Simulation summary

Q: What does r2SCAN+D4 give for DySCl (Pmmn)?
A: The energy of formation is -2.55 eV/atom.

Q: What does DFT (r2SCAN) give for BaMo3Te3 (P63/m)?
A: The volume is 26.5 Å³/atom.

Task: estimate the isotropic Eliashberg theory in PBEsol result for YRh6Si3B (P-6m2).
Answer: superconducting temperature by isotropic Eliashberg theory 0.0 K

Q: What does hybrid DFT (HSE06) give for KICl2 (P63/mmc)?
A: The theoretical band gap is 2.65 eV.

Q: What does DFT (r2SCAN) give for Th2Al2B9 (I4/mmm)?
A: The volume is 11.8 Å³/atom.

Q: What does DFT-PBEsol give for Pd4Al5Si3 (P-43m)?
A: The density is 5.49 g/cm³ and the states at Fermi level is 0.34 per eV per atom.

Task: estimate the r2SCAN+rVV10 result for NaPdPCl6 (P-1).
Answer: volume 27.3 Å³/atom

Task: estimate the r2SCAN, from the Fermi surface result for LiIrZn2 (Fm-3m).
Answer: mean plasma frequency 7.05 eV

Task: estimate the PBEsol, fully quasi-harmonic result for ThTcPO (P4/nmm).
Answer: mean linear thermal expansion at 300 K in the full quasi-harmonic approximation by PBEsol 7.2 10⁻⁶/K

Q: What does DFT (r2SCAN) give for KThNbO5 (P4/nmm)?
A: The net moment is 0.00 μB/atom.

Task: estimate the DFT (r2SCAN) result for ZrVO3(PO4) (Pca21).
Answer: electronic permittivity 3.28, lowest optical vibration 52 cm⁻¹, highest vibration at Γ, with the longitudinal shift 1240 cm⁻¹, largest principal refractive index 1.82 and largest principal Born charge of Zr 6.83 e

Experimentally, K7TaAs4 (Pmn21) has a band gap of 1.8 eV.
Q: What does hybrid DFT (HSE06) give for K7TaAs4 (Pmn21)?
A: The theoretical band gap is 1.88 eV.

Q: What does DFT (r2SCAN) give for VMoN2 (P63/mmc)?
A: The theoretical band gap is 0.00 eV.

Q: What does DFT (r2SCAN) give for AgCdBr3 (R3c) (element: Ag)?
A: The lowest frequency by r2SCAN among the optical phonons at the zone's centre and the waves that double the cell is 25 cm⁻¹.

Task: estimate the DFT (r2SCAN) result for rubidium cadmium fluoride (R-3).
Answer: electronic permittivity 2.13, lowest optical vibration at Γ 73 cm⁻¹ and highest vibration at Γ, with the longitudinal shift 394 cm⁻¹

Task: estimate the DFT (r2SCAN) result for LiGa2 (P4/nmm).
Answer: energy of formation -0.18 eV/atom

Task: estimate the DFT-PBEsol result for Mg2Ru2Ge (P4/mbm) (wavelength: 633, thickness: 10).
Answer: least plasma energy over polarisations 2.87 eV, ratio of the second-greatest to the greatest of the three principal plasma energies 0.76, reflectance at 633 nm 59 %, plasmonic quality −ε1/ε2 at 633 nm 0.00, lightness L* 76 and redness a* 7

Task: estimate the DFT (r2SCAN) result for NaLi2PdPt2 (P4/mmm).
Answer: energy of formation -0.37 eV/atom

Q: What does Boltzmann equation in PET-OMAD (on a structure that the potential relaxed and DFT didn't) give for Zn2AlTaN4 (I-4) (temperature: 300, grain: 20)?
A: The free path beyond which half of the heat is carried at 300 K by the Boltzmann equation in a learned potential is 224.3 nm and the mean lattice thermal conductivity in grains of 20 nm at 300 K by the Boltzmann equation in a learned potential is 4.9 W/(m K).

Q: What does r2SCAN+rVV10 give for Rb2HfBr6 (P63mc)?
A: The hole mass in the heaviest direction is 2.57 mₑ, the holes' distance to the next band at their edge is 0.02 eV, the electrons' least distance to the next band, among the states near their edge is 0.00 eV, the holes' least distance to the next band, among the states near their edge is 0.00 eV, the mean mass of the heavier carrier is 2.90 mₑ and the ratio of the heavier carrier's mean mass to the lighter one's is 1.25.

Task: estimate the DFT-PBEsol result for Cs2OsO5 (Pnma).
Answer: volume 17.9 Å³/atom

Q: What does DFT (LDA) give for FeTiTe (F-43m) (compare: mixture)?
A: The theoretical band gap in LDA is 0.94 eV.

Task: estimate the r2SCAN+rVV10 result for FGaT (P63/mmc).
Answer: energy of formation -0.10 eV/atom

When GaSe (ε) is measured, the band gap is 2.0 eV (298 K, direct).
Task: estimate the hybrid DFT (HSE06) result for gallium selenide (P3m1).
Answer: theoretical band gap 1.79 eV